Task: estimate the optB86b-vdW result for C10H2CuF12O4 (space group P-1).
Answer: magnetic moment 0.03 Bohr magnetons per atom

Task: estimate the PBEsol result for Ca2LaIn9 (space group I4/mmm, no. 139) (ordering with I4/mmm symmetry, 67% of pairs unlike).
Answer: electronic DOS in a window of about ±0.4 eV centered on the Fermi energy 0.515 states/eV per atom, highest zone-center phonon frequency of the computed cell 196.0 1/cm and total-energy difference E − E(ordered P4/mmm) 3.803 meV per atom

Q: What does optPBE-vdW give for CrPt6Sb (space group P4/mmm, no. 123) (remark: doubtful: it includes the strain energy of another functional's geometry)?
A: The formation energy is -0.14 eV per atom.

Task: estimate the TM result for AlGaTe2 (space group Cm) (+3% biaxial strain in the (001) plane, other dimensions held).
Answer: hole effective mass (harmonic mean over directions) 0.362 m_e

Task: estimate the SOGGA result for Ag2SnSSe2 (space group Cmc21, no. 36) (+2.25% shear deformation between [010] and [100]).
Answer: calculated VBM–CBM gap 0.00 eV

Task: estimate the r²SCAN+rVV10 result for TiMo2TaTe8 (space group Pmm2).
Answer: formation energy -0.40 eV per atom

Q: What does HSE06 give for ordered Cs1.5K0.5AgSb (space group Pm, no. 6)?
A: The bulk modulus B is 15 GPa.

Q: What does HSE06 give for Li5NI2 (space group Immm, no. 71) (at the lattice parameters of Li5NBr2)?
A: The average nearest-neighbour interatomic distance is 2.072 Å and the ⟨dNN⟩ (I site, 6-fold coordination) is 2.731 Å.

Task: estimate the PBEsol result for ordered K0.6Na0.4Br (space group I4/mmm, no. 139).
Answer: CBM effective mass 0.36 m_e

Task: estimate the BEEF-vdW result for SrZn2Ga2 (space group P4/nmm, no. 129).
Answer: electronic DOS in a window of about ±0.2 eV centered on the Fermi energy 0.348 states/eV per atom

Q: What does PBEsol give for Hg7Se5Te2 (space group R3m, no. 160) ((0001) plane strained biaxially by +0.75%)?
A: The atomic volume is 30.8 A^3/atom.

In experiments on unstrained SiC (15R, R3m), the electron mass is 1 m_e.
Task: estimate the GFN1-xTB (tight binding) result for 15R-SiC (space group R3m, no. 160) (-0.8% axial strain in the [1-100] direction) (remark: doubtful).
Answer: CBM effective mass 0.55 m_e

Task: estimate the mBEEF result for PtAgF6 (space group R-3, no. 148) (remark: doubtful: it includes the strain energy of another functional's geometry).
Answer: formation energy -1.44 eV per atom

Q: What does HSE06 give for ZrMn6GaPb5 (space group P-6m2, no. 187) (at the lattice parameters of ZrMn6GaGe5)?
A: The magnetic moment is 1.70 Bohr magnetons per atom.

Task: estimate the WC result for Ni2In3Bi (space group Fmm2, no. 42) (remark: doubtful: it includes the strain energy of another functional's geometry).
Answer: formation energy -0.10 eV per atom

Q: What does N12 give for Rb3CrS4 (space group I-43m, no. 217)?
A: The magnetic moment is 0.12 Bohr magnetons per atom.

Q: What does HSE06 give for NiVO4 (space group P2/c, no. 13) (external pressure of 3 GPa)?
A: The magnetic moment is 0.17 Bohr magnetons per atom.

Task: estimate the EAM (force field) result for Fe2CoNi8 (space group C2/m, no. 12).
Answer: bulk modulus B 166 GPa

Task: estimate the HSE03 result for Ag5Cu3 (space group I4mm, no. 107).
Answer: atomic volume 15.7 A^3/atom

Task: estimate the PBEsol result for Sc2CrCo3 (space group R-3m, no. 166) (remark: without LO-TO splitting).
Answer: ω_max(Γ) 329 1/cm

Q: What does HSE06 give for RbAlHf2O6 (space group P4/mmm)?
A: The calculated minimum direct energy gap is 4.221 eV.

Q: What does PBEsol+D3(BJ) give for Br (space group C2/m, no. 12) (external pressure of 2 GPa)?
A: The calculated VBM–CBM gap is 0.00 eV.

Q: What does r²SCAN give for Ga6NP4As (space group P3m1, no. 156) (external pressure of 10 GPa)?
A: The lattice parameter a is 3.657 Å, the lattice parameter c is 18.11 Å, the volumetric mass density is 4.996 g/cc, the average nearest-neighbour interatomic distance is 2.204 Å, the minimum distance from Ga to its nearest neighbors is 1.929 Å and the longest Ga–X distance (X = first-shell neighbor) is 2.366 Å.

Q: What does PBEsol+U give for CaPuO4 (space group R-3m) (remark: doubtful)?
A: The electronic DOS in a window of about ±0.2 eV centered on the Fermi energy is 0.278 states/eV per atom and the DOS spin polarization near EF is 100 %.

Q: What does HSE06 give for MgAg2SnSe4 (space group I-42m) (+1.5% biaxial strain in the (110) plane, other dimensions held)?
A: The average nearest-neighbour interatomic distance is 2.603 Å, the minimum distance from Se to its nearest neighbors is 2.562 Å and the longest Se–X distance (X = first-shell neighbor) is 2.696 Å.

Task: estimate the PBEsol result for Sr2Fe3O5 (space group Cmmm, no. 65) (AFM, alternating (100) planes).
Answer: atomic volume 12.9 A^3/atom

Q: What does EAM (force field) give for CoFe3Ni4 (space group P4/mmm, no. 123) (remark: without LO-TO splitting)?
A: The ω_max(Γ) is 306 1/cm.

Task: estimate the PBEsol result for MgCdSc3Ag (space group I4/mmm, no. 139).
Answer: electronic DOS in a window of about ±0.4 eV centered on the Fermi energy 1.022 states/eV per atom

Task: estimate the RPA@r²SCAN result for PtWSe4 (space group R-3m).
Answer: formation energy -0.30 eV per atom

Q: What does r²SCAN+D3(BJ)-ATM give for CdSbS2Cl (space group C2/m, no. 12)?
A: The hole effective mass (harmonic mean over directions) is 1.108 m_e.

In experiments on unstrained Pd (Fm-3m), the volume is 14.75 Å³/atom (diffraction).
Q: What does PBEsol give for Pd (space group Fm-3m, no. 225) ((111) plane strained biaxially by -0.75%)?
A: The atomic volume is 14.4 A^3/atom.

Task: estimate the PET-OMat-S (machine-learned potential) result for Ag2HgSiSe3Te (space group Cm, no. 8) ((010) plane strained biaxially by -0.75%).
Answer: strain energy per atom 0.622 meV per atom and mean in-plane stress σ∥ (positive = tensile) -0.480 GPa